Calculated properties

r²SCANh run on ceria (CeO2) (space group Fm-3m) finished: highest phonon at Γ with LO-TO splitting = 570 cm⁻¹, LO phonon at Γ = 570 cm⁻¹ [experiment: zone-centre LO phonon = 585 cm⁻¹ (F1u mode)]
PBE+D3 run on orthorhombic YFO (space group Pnma, #62) (remark: in its own antiferromagnetic order) finished: net moment = 0.00 μB per atom
revPBE run on Heusler Pd₂ZrSn finished: lattice constant a = 6.673 Å [experiment: a = 6.561 Å (cubic MnCu2Al-type full Heusler, 300 K, powder XRD)]
GGA-PBE run on fcc aluminium finished: isotropic shear modulus = 29.9 GPa, isotropic Young's modulus = 79.7 GPa, isotropic Poisson's ratio = 0.331, elastic constant C11 = 113 GPa, elastic constant C12 = 61.3 GPa, elastic constant C13 = 61.3 GPa [experiment: shear modulus = 25.5 GPa (polycrystal, 293 K), Young's modulus = 71 GPa (350 K), Poisson's ratio = 0.34, C11 = 108.2 GPa (fcc, single crystal, 298 K), C12 = 62 GPa (fcc, single crystal, 298 K)]
PBE0 run on K₃Mo₁₀O₃₀ (space group C2/m, #12) finished: volume = 14.5 Å³ per atom [experiment: volume = 14.08 Å³/atom (diffraction)]
r²SCAN0 run on Na₃Sn₂ClF₆ (space group R-3c, #167), r²SCAN-relaxed geometry finished: calculated band gap = 5.20 eV [experiment: band gap = 3.88 eV (UV-vis-NIR diffuse reflectance)]
RPBE run on corundum-type divanadium trioxide (space group R-3c, #167) finished: elastic constant C33 = 321 GPa, elastic constant C44 = 119 GPa, elastic constant C66 = 80.6 GPa [experiment: C33 = 316 GPa (high-temperature metallic phase, 298 K), C44 = 80 GPa (high-temperature metallic phase, 273 K)]
RPBE run on BaNiF4 (space group Cmc21) finished: spin moment of Ni = 1.62 μB [experiment: ordered moment = 2 μB (for Ni, approximate; moments along b axis)]
rev-vdW-DF2 run on CsCuZrS3 (space group Cmcm) finished: lattice constant a = 3.768 Å, lattice constant b = 15.291 Å, lattice constant c = 9.807 Å [experiment: a = 3.781 Å (single crystal, 293 K, single-crystal X-ray diffraction, on the paper's own axes)]
AM05 run on LaFe4Sb12 (space group Im-3) finished: isotropic shear modulus = 61.6 GPa, isotropic Young's modulus = 153 GPa, isotropic Poisson's ratio = 0.239, elastic constant C11 = 214 GPa, elastic constant C12 = 39.3 GPa, elastic constant C13 = 39.3 GPa [experiment: shear modulus = 57 GPa (skutterudite, 298 K, 99% dense), Young's modulus = 141 GPa (skutterudite, 298 K, 99% dense), Poisson's ratio = 0.23 (skutterudite, 298 K, 99% dense)]
revPBE run on La2ZrS5 (space group Pnma) finished: volume = 22.7 Å³ per atom [experiment: volume = 21.71 Å³/atom (100 K, diffraction)]
HSE06+D3 run on brucite (MDH) finished: volume = 7.7 Å³ per atom [experiment: volume = 8.20 Å³/atom (diffraction)]
BEEF-vdW run on C40 NbSi2 (space group P6222) finished: net moment = 0.00 μB per atom
r²SCAN0 run on francisite (BiCu₃O₂(SeO₃)₂Cl) finished: calculated band gap = 4.69 eV
PBE0 run on PtSe2 (space group P-3m1) (remark: it relaxed far from the starting structure; without LO-TO splitting) finished: top optical phonon = 244 cm⁻¹
LDA run on hcp elemental gadolinium (remark: in its own antiferromagnetic order) finished: net moment = 0.00 μB per atom [experiment: saturation moment per atom = 7.63 μB (hcp)]
HSE run on Sr2PbO4-type dicadmium stannate finished: energy of formation = -1.35 eV per atom
vdW-DF-cx run on hafnium indium carbide MAX phase finished: energy of formation = -0.78 eV per atom
vdW-DF-cx run on delafossite AgInO2 (space group R-3m) finished: calculated least direct gap = 1.03 eV [experiment: smallest direct gap = 3.0 eV (3-layer polytype, powder, diffuse reflectance)]
PBE+D3 run on B2 NiGa (space group Pm-3m) finished: energy of formation = -0.42 eV per atom [experiment: formation enthalpy = -91 kJ/mol (B2)]
r²SCAN+D3 run on ThCr2Si2-type BaPd₂As₂ finished: energy of formation = -0.84 eV per atom
vdW-DF-cx run on gadolinium orthoaluminate perovskite (space group Pnma, #62) finished: energy of formation = -3.47 eV per atom [experiment: formation enthalpy = -1785 kJ/mol (perovskite, 298 K)]
r²SCAN+rVV10 run on Tl₂BiP₂S₇ (space group C2/c, #15) finished: energy of formation = -0.47 eV per atom
PBE+D3 run on garnet-type Co₃Al₂Si₃O₁₂ (remark: D3 may have made this false) finished: spin moment of Co = 2.55 μB
r²SCAN+D3 run on NaMnF3 (space group Pnma) finished: lattice constant a = 5.733 Å, lattice constant b = 7.919 Å, lattice constant c = 5.469 Å [experiment: a = 5.747, b = 8.004, c = 5.548 Å (diffraction, on the paper's own axes)]
r²SCAN+D3 run on CdI2-type cobaltous iodide (remark: D3 may have made this false) finished: spin moment of Co = 2.50 μB
r²SCAN0 run on sodium indate (NaInO₂) (space group R-3m, #166), r²SCAN-relaxed geometry finished: calculated band gap = 4.69 eV [experiment: band gap = 3.9 eV (powder)]
vdW-DF-cx run on inverse Heusler Fe2CoSi (space group F-43m) finished: net moment = 1.23 μB per atom [experiment: saturation moment per atom = 1.248 μB (inverse Heusler Xa (Hg2CuTi type))]
HSEsol run on lithium trihydrogen selenite (Li(H₂SeO₃)(HSeO₃)) (space group Pc, #7) finished: energy of formation = -1.12 eV per atom [experiment: formation enthalpy = -1371.7 kJ/mol (single crystal, 298.15 K, solution calorimetry)]
r²SCAN, corrected for spin-orbit coupling run on PbFe12O19 (space group P63/mmc) finished: energy of formation = -1.63 eV per atom
HSE06+D3 run on kotoite-type trinickel diborate (remark: D3 may have made this false) finished: electronic permittivity = 3.62
B3LYP run on demicheleite-(Cl) (BiSCl) (space group Pnma) (remark: it relaxed far from the starting structure) finished: volume = 34.1 Å³ per atom [experiment: volume = 25.79 Å³/atom (diffraction)]